Calculated properties

* TiWC2 (space group P63/mmc), spin-orbit: if heavy: the bands' velocities (r²SCAN, with PBEsol's spin-orbit correction) r2SCAN plasma energy including any spin-orbit correction 1.95 eV
* CuAs$_{2}$ (space group Pnnm): r²SCAN formation enthalpy 0.1 eV/atom
* CuSiP$_{2}$ (space group I$\bar{4}$2d), spin-orbit: if heavy: anisotropic Eliashberg theory in r²SCAN superconducting transition temperature from anisotropic Eliashberg theory in r2SCAN, including any correction for spin-orbit coupling 4.0 K
* LiZn$_{2}$Ge (space group Fm$\bar{3}$m): r²SCAN degree of current spin polarization (negative when minority-spin dominated) 0.00 %, minimum plasma frequency over all directions 8.07 eV, ħω_p (largest principal component) 8.07 eV, resistivity–mean free path product 8.3 10⁻¹⁶ Ω m², resistivity–mean free path product along the most favorable axis 8.3 10⁻¹⁶ Ω m², resistivity–mean free path product along the least favorable axis 8.3 10⁻¹⁶ Ω m²
* CaAg (space group Cmcm): r²SCAN, from the optical spectrum intraband plasma frequency 5.07 eV
* Ag$_{4}$MgCdGe$_{2}$Te$_{8}$ (space group P$\bar{4}$), temperature: 900, bands: hse06, carriers: holes, doping: 19: AMSET without the carriers' screening of phonons (r²SCAN's bands fitted to HSE06's, with spin-orbit coupling) Seebeck coefficient calculated with AMSET at 900 K and a hole concentration of 10¹⁹ cm⁻³ 414 uV/K, maximum p-type power factor at 900 K from AMSET 18.0 μW/(cm K²), maximum p-type power factor along the best axis at 900 K from AMSET 19.7 μW/(cm K²), thermoelectric power factor (PF) anisotropy ratio, best/worst axis, with hole doping optimized for the best axis (AMSET, T = 900 K) 1.4, peak p-type ZT at 900 K with an assumed lattice thermal conductivity 1.05
* LiZn$_{2}$GaO$_{4}$ (space group I$\bar{4}$2m), temperature: 300: Boltzmann equation in PET-MAD, on a structure that the potential relaxed and DFT didn't Tr(κ$_{L}$)/3 at room temperature (BTE, ML interatomic potential) 23.84 W m⁻¹ K⁻¹, lattice thermal conductivity along the most conductive direction at room temperature from the Boltzmann transport equation with a machine-learned potential 25.73 W m⁻¹ K⁻¹, MLIP-BTE phonon thermal conductivity at room temperature, minimised over all directions 22.90 W m⁻¹ K⁻¹, max-to-min anisotropy ratio of the phonon thermal conductivity at room temperature from BTE calculations with a machine-learned force field 1.12, directionally averaged lattice thermal conductivity κ$_{L}$ of the isotopically pure crystal at room temperature from the phonon BTE with an ML potential 25.43 W m⁻¹ K⁻¹, avg. phonon linewidth/frequency (300 K, BTE, ML potential) 1.09 %
* YbFe$_{2}$F$_{6}$ (space group P4$_{2}$/mnm): r²SCAN+U volumetric mass density 5.36 g cm⁻³, decomposition energy (negative if stable) 114 meV per atom, DOS at E$_{F}$ 0.50 per eV per atom
* M-fergusonite samarium niobate(010) slab: r²SCAN surface energy γ 0.8 J/m2
* β-gallium(III) selenide (space group Cc): r²SCANh atomic volume 25 Å³ per atom; vs measured: volume 24.56 Å³/atom (diffraction)
* beta-arsenic tritelluride: optB86b-vdW atomic volume 28 Å³ per atom; vs measured: As2Te3 (C2/m): volume 28.35 Å³/atom (300 K, diffraction)
* BiSn2Te3 (space group Cmcm), (010) surface: r²SCAN+rVV10 E$_{vac}$ − E$_{F}$ 4.1 eV
* Lu$_{2}$AgSi$_{3}$ (space group Imm2): LDA net spin moment 0.0 μ_B/atom
* sinoite (disilicon dinitride oxide), temperature: 300, grain: 20: r²SCAN κ$_{L}$ along c at room temperature (r2SCAN-BTE) 98.87 W m⁻¹ K⁻¹
* CsY$_{4}$BiTe$_{4}$ (space group R$\bar{3}$m): r²SCAN resistivity ρ at 300 K 63 uOhm cm
* LiMg$_{2}$SbP(112) slab (space group Cmcm): LDA surface energy γ 0.6 J/m2
* Tl5TiF9 (space group Pmc21), (010) surface: r²SCAN (remark: perhaps lowered by a distortion) surface energy γ 0.2 J/m2
* Be3TeSe2 (space group Cc): G0W0 with spin-orbit coupling theoretical electronic band gap 3.5 eV
* ZnBeTe$_{2}$ (space group I$\bar{4}$2d): HSE06+D3 net spin moment 0.0 μ_B/atom
* Mg$_{23}$Sb$_{3}$N$_{3}$ (space group P4mm): r²SCAN volumetric mass density 2.87 g cm⁻³, decomposition energy (negative if stable) 30 meV per atom, atomization energy per atom 2.48 eV/atom, DOS at E$_{F}$ 0.23 per eV per atom
* oxygen difluoride (OF$_{2}$) (space group Imm2), (121) surface plane: r²SCAN+rVV10 surface energy γ 0.1 J/m2
* NaSrAlTiO$_{5}$(100) slab (space group C2): r²SCAN surface energy γ 1.1 J/m2
* Bi$_{3}$SbAs$_{2}$ (space group Cmc2$_{1}$): r²SCAN volumetric mass density 7.83 g cm⁻³, decomposition energy (negative if stable) 57 meV per atom, atomization energy per atom 2.48 eV/atom
* Cr$_{3}$CN$_{2}$ (space group P4/mmm): r²SCAN volumetric mass density 5.56 g cm⁻³, decomposition energy (negative if stable) 715 meV per atom, atomization energy per atom 4.47 eV/atom, DOS at E$_{F}$ 0.48 per eV per atom
* NbV$_{3}$O$_{4}$(PO$_{4}$)$_{4}$ (space group I4): r²SCAN+U, from the elastic constants compressional wave speed in the polycrystal 5.45 km s⁻¹, transverse elastic wave velocity v$_{t}$ of the polycrystalline material 3.54 km s⁻¹, θ$_{D}$ from the elastic constants C$_{ij}$ 477 K
* Dy$_{2}$Ge$_{6}$Se$_{9}$ (space group R$\bar{3}$m): r²SCAN+rVV10 (remark: 4f levels left out) theoretical E$_{g}$ (direct) 0.38 eV
* KPb$_{2}$MgZnV$_{3}$O$_{12}$ (space group I4$_{1}$/a): r²SCAN+U atomic volume 13 Å³ per atom
* BaCu$_{2}$O$_{4}$ (space group Cmmm), temperature: 300: r²SCAN κ$_{L}$ along c at room temperature (r2SCAN-BTE) 6.13 W m⁻¹ K⁻¹
* Sc$_{2}$NbVIr$_{4}$Sb$_{4}$ (space group I$\bar{4}$): r²SCAN shear modulus μ 71 GPa, tensile modulus 186 GPa
* Ni$_{3}$PtZn$_{4}$ (space group P4/mmm), spin-orbit: if heavy: the bands' velocities (r²SCAN, with PBEsol's spin-orbit correction) r2SCAN plasma energy including any spin-orbit correction 5.92 eV
* W$_{2}$MoS$_{6}$ (space group P3m1): r²SCAN+rVV10 formation enthalpy -0.9 eV/atom
* LaIrSi3 (space group I4mm): r²SCAN net spin moment 0.0 μ_B/atom